{"compound": "rhombohedral PdNi(10-10)", "space_group": "R-3m, rhombohedral", "system": "4.6 Å thick film", "method": "vdW-DF2", "magnetic moment [μB per atom]": 0.55}
{"compound": "monoclinic ordered Ge0.5Si2.5N4", "space_group": "Pm, monoclinic", "system": "C replacing N (site 3 of 8), 1/16 substitution", "method": "MACE-MPA-0 (machine-learned potential)", "substitution energy [eV]": 2.57}
{"compound": "rock-salt TiN", "space_group": "Fm-3m", "system": "(110) surface, 8.9 Å film", "method": "WC", "density of states within about 0.2 eV of the Fermi level [states/eV per atom]": 0.383}
{"compound": "monoclinic CoAl7(010)", "space_group": "C2/m, monoclinic", "system": "7.1 Å thick film", "method": "EAM (force field)", "surface energy [J/m²]": 1.39}
{"compound": "trigonal ordered InP0.5Sb0.5", "space_group": "P3m1, trigonal", "method": "GGA-PBE", "remark": "doubtful", "elastic constant C44 [GPa]": 18.52, "Poisson's ratio (Hill average)": 0.289, "Vickers hardness (empirical estimate) [GPa]": 3.298, "longitudinal speed of sound in a polycrystal [km/s]": 3.812, "transverse speed of sound in a polycrystal [km/s]": 2.075, "elastic Debye temperature [K]": 218.7}
{"compound": "trigonal ordered HfS0.5Se0.75Te0.75", "space_group": "P3m1, trigonal", "system": "neutral vacant Te site (site 2 of 3), simulation box of 36 atoms", "method": "PBE+D3(BJ)", "mean outward shift of the defect site's first shell of neighbours [Å]": 0.263, "largest shift of a host atom [Å]": 0.305}
{"compound": "HfSSe", "system": "sheet", "method": "GGA-PBEsol", "remark": "doubtful", "ionization energy [eV]": 5.86}
{"compound": "GeSSe", "space_group": "P2/m", "system": "sheet, 1 layer", "method": "PBE+D3(BJ)", "formation energy [eV per atom]": -0.17}
{"compound": "hexagonal gallium nitride(10-10)", "system": "11.0 Å thick film", "method": "HSE06@PBE", "ionization energy [eV]": 6.54, "experimental value": "GaN (P63mc): ionisation energy 7.5 eV (p-type; sum of electron affinity and band gap)"}
{"compound": "trigonal AlGa2N3", "space_group": "P-3m1, trigonal", "method": "GGA-PBEsol", "theoretical band gap [eV]": 1.32, "experimental value": "AlGa2N3 (alloy, P63mc): band gap 4.09 eV (film, photoluminescence peak)"}
{"compound": "orthorhombic MoGeSi(001)", "space_group": "Cmcm, orthorhombic", "system": "9.3 Å thick film", "method": "GGA-PBE", "surface energy [J/m²]": 1.84}
{"compound": "cubic NbAu", "space_group": "Pm-3m, cubic", "method": "MACE-MPA-0 (machine-learned potential)", "volume [Å³ per atom]": 18.5}
{"compound": "rutile VO2", "space_group": "P42/mnm", "system": "Cl substituting for O, 1 in 16", "method": "GGA-PBE", "remark": "doubtful: it includes the strain energy of another functional's geometry", "substitution energy [eV]": 2.52}
{"compound": "CaF2", "space_group": "Pmc21", "system": "(010) surface, 16.7 Å film", "method": "GGA-PBEsol", "ionization energy [eV]": 7.71, "experimental value": "CaF2 (Fm-3m): ionisation energy 11.96 eV (printed as work function, counted from valence band top)"}
{"compound": "rhombohedral ordered AlP0.75Sb0.25(11-20)", "space_group": "R3m, rhombohedral", "system": "9.9 Å thick film", "method": "GGA-PBEsol", "surface energy [J/m²]": 0.75}
{"compound": "antiperovskite Ca3NBi", "space_group": "Pm-3m", "method": "GGA-PBEsol", "volume [Å³ per atom]": 22.9, "experimental value": "volume 23.36 Å³/atom (diffraction)"}
{"compound": "monoclinic Bi2SbAsSeTe5", "space_group": "Pm, monoclinic", "method": "PBE+D3(BJ)", "lattice constant a [Å]": 7.329, "lattice constant b [Å]": 4.230, "lattice constant c [Å]": 10.15, "density [g/cm³]": 7.240, "mean distance to the nearest neighbour [Å]": 2.955, "β of the conventional cell [°]": 104.0}
{"compound": "rhombohedral silver bismuth sulfide(11-20)", "space_group": "R-3m, rhombohedral", "system": "8.0 Å thick film", "method": "GGA-PBEsol", "surface energy [J/m²]": 0.49}
{"compound": "monoclinic ZrSnS4", "space_group": "P2/m, monoclinic", "system": "2D sheet, 2L", "method": "HSE", "ionization energy [eV]": 7.22}
{"compound": "orthorhombic ordered Ge0.5Si0.5O2", "space_group": "C2221, orthorhombic", "method": "vdW-DF-cx", "remark": "doubtful: it includes the strain energy of another functional's geometry", "formation energy [eV per atom]": -2.09}
{"compound": "monoclinic ordered Al0.75Ga0.25As0.5Sb0.5", "space_group": "Pm, monoclinic", "method": "GGA-PBEsol", "energy of mixing from Ga2AsSb and Al2AsSb in the R3m structure [meV/atom]": 2.886}
{"compound": "orthorhombic molybdenum trioxide", "system": "2D sheet, 2L", "method": "PBE0@PBE", "theoretical band gap [eV]": 3.95, "experimental value": "bulk MoO3 (Pnma): band gap 2.9 eV (crystalline)"}
{"compound": "trigonal tellurium(0001)", "space_group": "P3121, trigonal", "system": "6.0 Å thick film", "method": "HSEsol", "ionization energy [eV]": 6.10, "experimental value": "Te (P3121): ionisation energy 4.9 eV (sum of gap and electron affinity)"}
{"compound": "TiSi2-type titanium digermanide(001)", "system": "11.0 Å thick film", "method": "LDA", "density of states within about 0.2 eV of the Fermi level [states/eV per atom]": 0.774}
{"compound": "rhombohedral ScSbSTe2", "space_group": "R3m, rhombohedral", "system": "2D sheet, 3L", "method": "optB88-vdW", "density of states within about 0.2 eV of the Fermi level [states/eV per atom]": 0.184}
{"compound": "hexagonal ordered Ge1.5Sn1.5P3N", "space_group": "P-6, hexagonal", "method": "GGA-PBE", "density [g/cm³]": 3.987, "mean distance to the nearest neighbour [Å]": 2.156, "lattice constant a [Å]": 9.946, "lattice constant c [Å]": 3.830, "mean distance from N to its 3 nearest neighbours [Å]": 1.985, "mean distance from P to its 3 nearest neighbours [Å]": 2.460}
{"compound": "trigonal Ga2AlAs3(11-20)", "space_group": "P3m1, trigonal", "system": "4.0 Å thick film", "method": "LDA", "ionization energy [eV]": 5.41}
{"compound": "Ge3Si5", "space_group": "P3m1", "system": "Al substituting for Ge (site 3 of 3), 1 in 12", "method": "SevenNet-0 (machine-learned potential)", "substitution energy [eV]": 0.31}
{"compound": "cubic SbO", "space_group": "Pm-3m, cubic", "method": "MACE-MPA-0 (machine-learned potential)", "volume [Å³ per atom]": 17.0}
{"compound": "trigonal TaVC(11-20)", "space_group": "P3m1, trigonal", "system": "6.0 Å thick film", "method": "GGA-PBEsol", "mean distance to the nearest neighbour [Å]": 2.011, "distance between the film's outermost nuclei [Å]": 4.459, "shortest distance between two atoms [Å]": 1.922}
{"compound": "rhombohedral ordered MgSi0.5Ge0.5O3", "space_group": "R3, rhombohedral", "method": "rigid-ion Morse (force field)", "shear modulus (Hill average) [GPa]": 88.37, "Young's modulus (Hill average) [GPa]": 230.2, "highest zone-centre vibration of the computed cell [cm⁻¹]": 892.4, "Poisson's ratio (Hill average)": 0.302, "longitudinal speed of sound in a polycrystal [km/s]": 8.564, "transverse speed of sound in a polycrystal [km/s]": 4.559}
{"compound": "CuAu-ordered GaP0.5As0.5", "system": "neutral antisite P on the As sublattice, simulation box of 32 atoms", "method": "revPBE", "theoretical widest gap near the Fermi level [eV]": 0.967, "theoretical gap between filled and empty levels [eV]": 0.967, "experimental value": "undoped GaP0.5As0.5 (alloy, F-43m): band gap 2.05 eV"}